{"compound": "ordered Nb0.25Ta0.75P", "space_group": "No. 6", "system": "uniaxial [100] strain of -2.4%", "method": "PBE", "lattice parameter a [Å]": 5.900, "lattice parameter b [Å]": 3.360, "unit-cell parameter c [Å]": 6.506, "density [g/cm³]": 9.780, "mean nearest-neighbor separation [Å]": 2.492, "smallest first-neighbour distance of niobium [Å]": 2.493}
{"compound": "Fe2As", "space_group": "No. 129", "method": "LDA", "net magnetization [μ_B/atom]": 1.01}
{"compound": "ordered Sn0.5Si0.5SF", "space_group": "No. 31", "method": "HSE06@PBE", "theoretical direct band gap [eV]": 2.552}
{"compound": "MgZn3O4", "space_group": "Amm2", "system": "-2.4% uniaxial strain along [010]", "method": "r2SCAN+D3(BJ)", "total energy per atom referenced to zero strain [meV atom⁻¹]": 2.466, "tension-positive uniaxial stress [GPa]": -2.845}
{"compound": "AlAsO4", "space_group": "No. 82", "method": "MACE-MPA-0 (machine-learned potential)", "elastic constant C44 [GPa]": 14.83, "Poisson's ratio (Voigt–Reuss–Hill average)": 0.180, "polycrystalline P-wave velocity [km s⁻¹]": 4.160, "S-wave velocity of the polycrystalline material [km s⁻¹]": 2.598, "θD from elastic constants [K]": 327.6}
{"compound": "BeBrCl", "space_group": "No. 46", "system": "[001] axis strained by +2%, remaining dimensions unchanged", "method": "r2SCAN+D3(BJ)", "total energy per atom referenced to zero strain [meV atom⁻¹]": 0.173, "tension-positive uniaxial stress [GPa]": 0.263}
{"compound": "PbSi2S", "space_group": "No. 8", "method": "rev-vdW-DF2", "formation energy per atom [eV/atom]": 0.05}
{"compound": "MgMn4O8", "space_group": "No. 166", "system": "treated as non-magnetic", "method": "PBE", "remark": "doubtful: it includes the strain energy of another functional's geometry", "ΔE vs. FM start [meV per Mn atom]": 902.4}
{"compound": "rock-salt CaO", "space_group": "No. 225", "system": "6 GPa", "method": "r2SCAN", "V/N [A^3/atom]": 13.3, "expt.": "CaO (Fm-3m) at ambient pressure: volume = 13.92 Å³/atom (300 K, diffraction)"}
{"compound": "Ga5AlN6", "space_group": "No. 156", "method": "PBEsol", "bulk modulus K [GPa]": 191}
{"compound": "IF3", "space_group": "No. 36", "method": "SCAN", "direction-averaged hole mass mh (harmonic mean) [m_e]": 1.451}
{"compound": "TiPt3Si4", "space_group": "No. 6", "system": "ε_biax = -0.75% in the (001) plane", "method": "PBEsol", "remark": "doubtful: the average over energy may be far from the value at the Fermi level itself, and can even change the other way", "near-Fermi-level density of states (DOS, window half-width ≈ 0.2 eV) [states/eV per atom]": 0.570}
{"compound": "Tl2BiSbSe4", "space_group": "C2/m", "system": "+1% biaxial strain in the (010) plane", "method": "CHGNet 0.3.0 (machine-learned potential)", "V/N [A^3/atom]": 30.5}
{"compound": "CuAlO2", "space_group": "No. 156", "method": "MACE-MPA-0 (machine-learned potential)", "V/N [A^3/atom]": 11.7, "expt.": "CuAlO2 (R-3m): volume = 10.04 Å³/atom (diffraction)"}
{"compound": "Sn5C3", "space_group": "No. 215", "method": "LDA", "near-Fermi-level density of states (DOS, window half-width ≈ 0.2 eV) [states/eV per atom]": 0.137, "G_VRH [GPa]": 52.58, "Young's modulus E in the Hill approximation [GPa]": 133.9, "elastic constant C11 [GPa]": 151.9, "elastic constant C12 [GPa]": 71.66, "elastic constant C44 [GPa]": 63.00}
{"compound": "LiBr", "space_group": "Fm-3m", "system": "on the lattice of LiCl", "method": "SCAN", "bulk modulus K [GPa]": 66, "expt.": "unstrained LiBr (NaCl structure, Fm-3m): bulk modulus = 23.52 GPa (ultrasonic)"}
{"compound": "TiSiC2", "space_group": "P63mc", "method": "PBEsol", "lowest ω_opt(Γ) (< 0 if imaginary) [cm^-1]": 73.00}
{"compound": "BiSbS3", "system": "freestanding sheet", "method": "PBE+D3(BJ)", "electron affinity (EA) [eV]": 5.18}
{"compound": "WPbSi2O8", "space_group": "Pm", "method": "PBE", "formation energy per atom [eV/atom]": -2.01}
{"compound": "InAuO", "space_group": "Cmme", "system": "at 6 GPa", "method": "MACE-MPA-0 (machine-learned potential)", "V/N [A^3/atom]": 18.2}
{"compound": "Cs2SnBr6", "space_group": "No. 225", "method": "LDA", "bulk modulus K [GPa]": 19, "expt.": "bulk modulus = 11 GPa (powder, synchrotron X-ray diffraction to 20 GPa)"}
{"compound": "MgAgZnGe", "space_group": "No. 216", "system": "at the lattice parameters of MgAgZnSn", "method": "PBEsol", "near-Fermi-level density of states (DOS, window half-width ≈ 0.2 eV) [states/eV per atom]": 0.485, "mean magnitude of the group velocity on the Fermi surface [10⁵ m/s]": 9.616}
{"compound": "ordered In0.5Ga0.25Al0.25Sb", "space_group": "No. 25", "method": "PBEsol+D3", "formation energy per atom [eV/atom]": -0.08}
{"compound": "Ga5AlP6", "space_group": "No. 156", "method": "AM05", "theoretical E_gap [eV]": 1.29}
{"compound": "IrAgCuAl9", "space_group": "No. 99", "system": "ε_biax = +0.75% in the (001) plane", "method": "PBE", "near-Fermi-level density of states (DOS, window half-width ≈ 0.4 eV) [states/eV per atom]": 0.346, "⟨σ∥⟩ (tension positive) [GPa]": 1.216}
{"compound": "NbTi2Si2Ge", "space_group": "No. 10", "system": "ε_biax = +4.5% in the (001) plane", "method": "WC", "near-Fermi-level density of states (DOS, window half-width ≈ 0.2 eV) [states/eV per atom]": 0.588}
{"compound": "Pb6OTe5", "space_group": "No. 12", "method": "revPBE", "remark": "doubtful: it includes the strain energy of another functional's geometry", "formation energy per atom [eV/atom]": -0.42}
{"compound": "In2BiSe4", "space_group": "P4/nnc", "method": "PBEsol", "V/N [A^3/atom]": 29.6}
{"compound": "monoclinic Cr3Se4", "system": "uniaxial [010] strain of +2%", "method": "MS2", "net magnetization [μ_B/atom]": 1.43}
{"compound": "ScIn2GaO6", "space_group": "No. 146", "method": "MACE-MPA-0 (machine-learned potential)", "remark": "without LO-TO splitting", "highest optical phonon frequency at Γ [cm^-1]": 612}
{"compound": "ordered Sn0.25Ge0.5Si0.25O2", "space_group": "No. 59", "method": "PBEsol", "energy relative to the Imm2 ordering [meV atom⁻¹]": -2.560}
{"compound": "Y3TiO6", "space_group": "No. 189", "system": "ε_biax = +1.5% in the (0001) plane", "method": "LDA", "net magnetization [μ_B/atom]": 0.07}